PBE+U predicts that TmGdMo12P7 (P-6) has a lattice parameter a of 10.63 Å and a lattice constant c of 3.309 Å.

PBE predicts that rutile GeO2 (P42/mnm) (+0.75% biaxial strain in the (001) plane) has a lattice parameter a of 4.520 Å, a lattice constant c of 2.895 Å, a density ρ of 5.875 g/cm3, a mean NN distance of 1.899 Å, a min. Ge–1NN distance of 1.899 Å and a longest Ge bond length in the first coordination shell of 1.967 Å. In experiments on unstrained GeO2 (rutile, P42/mnm), a = 4.395, c = 2.859 Å. In experiments on unstrained GeO2 (α, tetragonal, P42/mnm), the density is 6.239 g/cm³ (293 K).

PBEsol gives VTaO4 (Cmc21) (at 5 GPa) a lattice parameter a of 3.480 Å, a b-axis length of 15.74 Å, a lattice constant c of 4.759 Å, a density ρ of 7.540 g/cm3, a mean NN distance of 1.937 Å and an average of the 7 shortest interatomic distances from the V site of 2.092 Å.

r2SCAN predicts that B$_{6}$P (R$\bar{3}$m, rhombohedral) has a lattice parameter a of 5.978 Å, a lattice constant c of 11.83 Å, a density ρ of 2.608 g/cm3 and a mean NN distance of 1.765 Å. In the lab, it shows a = 5.989, c = 11.859 Å (powder X-ray diffraction) and a density of 2.6 g/cm³ (rhombohedral).

PBEsol gives C$_{6}$HfNb$_{2}$Ta$_{2}$Ti (P3m1, trigonal) (-1.2% uniaxial strain along [0001]) a lattice parameter a of 3.157 Å, a lattice constant c of 15.21 Å, a density ρ of 10.71 g/cm3, a mean NN distance of 2.210 Å, a min. Nb–1NN distance of 2.221 Å and a longest Nb bond length in the first coordination shell of 2.226 Å.

PBE gives La2Mn3Ge5 (Ibam) a lattice parameter a of 10.08 Å, a b-axis length of 12.52 Å and a lattice constant c of 5.981 Å.

PBEsol predicts that perovskite FeO$_{3}$Ti (Pnma, orthorhombic) (+1% biaxial strain in the (100) plane) (remark: not the ground state) has a lattice parameter a of 5.149 Å, a b-axis length of 7.477 Å, a lattice constant c of 5.149 Å, a density ρ of 5.083 g/cm3, a mean NN distance of 1.970 Å and a min. O–1NN distance of 1.948 Å. In experiments on unstrained FeO3Ti (ilmenite, R-3), the density is 4.79 g/cm³ (given as relative density).

PBE+D3(BJ) gives B$_{6}$N$_{5}$P (P$\bar{6}$m2, hexagonal) a lattice parameter a of 2.653 Å, a lattice constant c of 20.01 Å, a density ρ of 2.259 g/cm3 and a mean NN distance of 1.531 Å.

PBE predicts that SnSi3 (Pmma) has a lattice parameter a of 3.994 Å, a b-axis length of 4.084 Å, a lattice constant c of 11.64 Å, a density ρ of 3.551 g/cm3, a mean NN distance of 2.440 Å and a min. Si–1NN distance of 2.393 Å.

r2SCAN gives Al$_{3}$CuNiRu (Cmcm, orthorhombic) a lattice parameter a of 4.218 Å, a b-axis length of 8.594 Å, a lattice constant c of 8.547 Å, a density ρ of 6.522 g/cm3 and a mean NN distance of 2.467 Å.

PBE predicts that BrCs$_{2}$I (P4/mmm, tetragonal) has a lattice parameter a of 4.531 Å, a lattice constant c of 9.080 Å, a density ρ of 4.210 g/cm3 and a mean NN distance of 3.896 Å.

r2SCAN+D3(BJ) gives NbMoS3Se (P3m1) (at 2 GPa) a lattice parameter a of 3.259 Å, a lattice constant c of 12.11 Å, a density ρ of 5.424 g/cm3, a mean NN distance of 2.449 Å, a min. Se–1NN distance of 2.567 Å and a longest Se bond length in the first coordination shell of 2.567 Å.

r2SCAN predicts that GeSc$_{2}$SeTe$_{3}$ (Imm2, orthorhombic) has a lattice parameter a of 5.779 Å, a b-axis length of 5.821 Å, a lattice constant c of 11.69 Å, a density ρ of 5.272 g/cm3, a mean NN distance of 2.801 Å and a min. Ge–1NN distance of 2.838 Å.

r2SCAN predicts that PbHgS2 (I4/mcm) has a lattice parameter a of 7.265 Å, a lattice constant c of 6.987 Å, a density ρ of 8.499 g/cm3 and a mean NN distance of 2.749 Å.

r2SCAN gives AgCuIn$_{2}$ (Pmm2, orthorhombic) a lattice parameter a of 3.163 Å, a b-axis length of 4.309 Å, a lattice constant c of 5.671 Å, a density ρ of 8.617 g/cm3, a mean NN distance of 2.823 Å and a min. In–1NN distance of 2.765 Å.

r2SCAN+D3(BJ) predicts that Pt$_{4}$Se$_{7}$Te (Cm, monoclinic) has a lattice parameter a of 10.39 Å, a b-axis length of 7.547 Å, a lattice constant c of 8.337 Å, a density ρ of 9.468 g/cm3, a mean NN distance of 2.528 Å and an interaxial angle β in the conventional cell of 128.4 deg.